Simulation summary

With r2SCAN, we obtain for Ta₅Rh intermetallic (P4/mmm) ((001) plane strained biaxially by +2%) a volume per atom of 17.6 Å³ per atom.
Calculations on NbIr₂Cu intermetallic (P4/mmm) with SevenNet-0 (machine-learned potential) yield a second-order elastic constant C44 of 50.90 GPa, a ν_H of 0.406, a longitudinal acoustic velocity (polycrystalline average) of 4.732 km s⁻¹, an isotropic aggregate V_S of 1.882 km s⁻¹ and a Debye temperature Θ_D from the average sound velocity of 258.5 K.
With r2SCAN, we obtain for MgZnCd₂Te₄ (magnesium zinc cadmium telluride) (Pm) a hole effective mass m_h* harmonically averaged over directions of 0.337 m0, a maximum zone-centre phonon frequency ω_max of the modelled cell of 257.4 cm-1 and a MgCdTe₂–ZnCdTe₂ mixing energy (Pmc21 endmembers as reference) of 5.288 meV per atom.
Experiment gives LiNbO3 (R-3) a volume of 11.26 Å³/atom (diffraction). With HSE06, we obtain for ilmenite LiNbO₃ a volume per atom of 11.1 Å³ per atom.
With PBEsol, we obtain for O7 Si2 Sr1 Zr1 (C2) (+2% biaxial (001) strain at constant perpendicular cell length) (remark: without LO-TO splitting) a maximum zone-center phonon frequency (no LO-TO splitting) of 922 cm-1.
Calculations on Ca2FeWO6 (Fm-3m) with PET-OMat-S (machine-learned potential) (remark: without LO-TO splitting) yield a maximum zone-center phonon frequency (no LO-TO splitting) of 907 cm-1.
Calculations on SrAg₂Zn intermetallic (R3m) with r2SCAN+SOC yield a volume per atom of 24.4 Å³ per atom.
Calculations on ScZr₂Ga₆ intermetallic (P6/mmm) with PET-OMat-S (machine-learned potential) (remark: doubtful: it relaxed to a cell whose proportions differ from the given one's by over 8%) yield a frequency of the lowest Γ-point optical mode (negative values denote imaginary frequencies) of -36.42 cm-1.
With PET-OMAD-S (machine-learned potential), we obtain for TaRhPt₂ intermetallic (P4/mmm) a second-order elastic constant C44 of 144.3 GPa, a ν_H of 0.299, a longitudinal acoustic velocity (polycrystalline average) of 4.781 km s⁻¹, an isotropic aggregate V_S of 2.558 km s⁻¹ and a Debye temperature Θ_D from the average sound velocity of 345.4 K.
Calculations on ScCu₃ intermetallic (P6₃/mmc) (lattice parameters set to ScRh₃ values) with HSE06 yield an average DOS within approximately ±0.2 eV of the Fermi level of 0.470 states/eV per atom.
Calculations on Al1 As1 H1 Na1 (P6₃mc) (uniaxially strained by +2% along [112̄0]) with PET-OMAD-S (machine-learned potential) yield an energy difference ΔE with respect to the unstrained lattice of 1.869 meV per atom and a σ (uniaxial, tension positive) of 1.645 GPa.
With r2SCAN+rVV10+SOC, we obtain for MgPb₂ZnTe₄ (magnesium lead zinc telluride) (R3m) a calculated E_g (direct) of 0.880 eV.